## YInSc₂Te₂ (space group P4mm, tetragonal)
PET-OMat-S (machine-learned potential) results
remark: doubtful: the cell is unstable against strain in DFT
elastic stiffness c11: 55.43 GPa
elastic stiffness c12: 66.10 GPa
elastic stiffness c13: 31.44 GPa
elastic stiffness c33: 82.00 GPa
elastic stiffness c44: -203.0 GPa

## K₂AgIrH₆ (space group P3̄m1, trigonal)
r²SCAN-L results
mean atomic volume: 15.0 Å³/atom

## ZrPtGe₂ (space group P4/nmm, tetragonal)
LDA (VWN) results
density of states within about 0.2 eV of the Fermi energy: 0.521 states/eV per atom

## KTaO3 (space group Pm-3m)
LDA results
calculated band gap: 2.00 eV
lab value: band gap 3.5 eV (powder, diffuse reflectance)

## YRh₃Al₂ (space group P6/mmm, hexagonal), in the YCu₃Al₂ lattice
r2SCAN results
density of states within about 0.2 eV of the Fermi energy: 0.596 states/eV per atom
polarization-averaged intraband plasma energy: 5.496 eV
intraband plasma energy for polarisation parallel to the basal plane: 3.977 eV
Drude plasma frequency for light polarized along c: 7.681 eV
direction-averaged ρλ: 9.541 10⁻¹⁶ Ω m²
ρ_0λ within the basal plane: 14.63 10⁻¹⁶ Ω m²

## Nowotny–Juza LiZnAs, +1% [110] uniaxial strain
PBEsol results
mean atomic volume: 17.0 Å³/atom

## MAX-phase Mo₂GaC, +2% biaxial strain in (0001), no Poisson relaxation
HSE06 results
density of states within about 0.2 eV of the Fermi energy: 0.459 states/eV per atom
total energy per atom referenced to zero strain: 13.11 meV per atom
mean in-plane stress (negative in compression): 7.769 GPa

## Y2ErAuZn2 (space group P-3m1)
HSE06 results
magnetization M: 0.53 μB/atom

## Na₂PdPtP₂S₈ (space group Fmmm, orthorhombic)
r2SCAN results
formation enthalpy: -0.69 eV/atom

## RbLiZn3O4 (space group Cm)
PBEsol results
calculated band gap: 1.71 eV

## Zr₆AgP₂ (space group P6̄2m, hexagonal)
PET-OMat-S (machine-learned potential) results
elastic stiffness c44: 58.25 GPa
polycrystalline Poisson's ratio ν (Hill average): 0.332
v_L (polycrystal): 5.244 km/s
v_t (polycrystal): 2.630 km/s
Θ_D (elastic): 325.0 K

## MoVN (space group P3m1, trigonal)
PBEsol results
ρ_0λ within the basal plane: 7.126 10⁻¹⁶ Ω m²
c-axis resistivity–mean free path product: 5.601 10⁻¹⁶ Ω m²

## CaHfSb₂ (space group R3m, rhombohedral)
PBEsol results
lowest optical phonon frequency at Γ (imaginary shown as negative): 108.4 cm-1

## BaAgAuF₆ (space group C2, monoclinic), shear strain of +2.25% between the [001] and [010] directions
SevenNet-l3i5 (machine-learned potential) results
lowest optical phonon frequency at Γ (imaginary shown as negative): 45.46 cm-1

## ordered Hg₀.₂₅Zn₀.₇₅Se₀.₅Te₀.₅ (space group R3m, rhombohedral)
PET-OMat-S (machine-learned potential) results
remark: without LO-TO splitting
highest Γ-point phonon frequency: 207 cm-1

## D1a MoNi₄
PBEsol results
phonon-induced electrical resistivity parallel to the basal plane at 300 K: 36.15 μΩ-cm
c-axis electron-phonon resistivity at 300 K: 25.91 μΩ-cm
total EPC strength λ: 0.307
electron MFP at 300 K: 3.869 nm
lab value: resistivity 48 μΩ cm (298 K)

## Mo₃N (space group P6̄m2, hexagonal)
rVV10 results
density of states within about 0.2 eV of the Fermi energy: 1.178 states/eV per atom
Fermi velocity averaged over the Fermi surface: 2.780 10⁵ m/s

## CoNi (space group R3̄m, rhombohedral)
HISS results
magnetization M: 1.50 μB/atom
lab value: CoNi (Fm-3m): saturation moment per atom 1.2 μB (extrapolated to 0 K and infinite field, magnetic induction)

## AcScTeO₆ (space group P312, trigonal), +2% axial strain along [0001] at fixed cross-section
HSE06+BSE results
real part of the complex refractive index at 589 nm with excitonic effects: 2.010

## Li₂GaO₂F (space group P3̄m1, trigonal), in the Li₂AlO₂F lattice
LAK results
calculated smallest direct gap: 6.257 eV

## ordered CaAl₂Se₀.₅S₃.₅ (space group Pm, monoclinic)
r2SCAN results
formation enthalpy: -1.61 eV/atom

## Sc₂Zr₂O₇ (space group Fd3̄m, cubic)
HSE06 results
calculated smallest direct gap: 3.453 eV

## Rb₂LiMoF₆ (space group Fm3̄m, cubic)
HSE06 results
calculated density: 4.342 g/cm^3
average nearest-neighbor distance ⟨d_NN⟩: 2.249 Å
lattice constant a: 8.403 Å
average nearest-neighbor distance at the 12-coordinate Rb site: 2.971 Å

## AlB₄N₅ (space group Imm2, orthorhombic), -1% (001) biaxial strain
HSEsol results
calculated smallest direct gap: 4.693 eV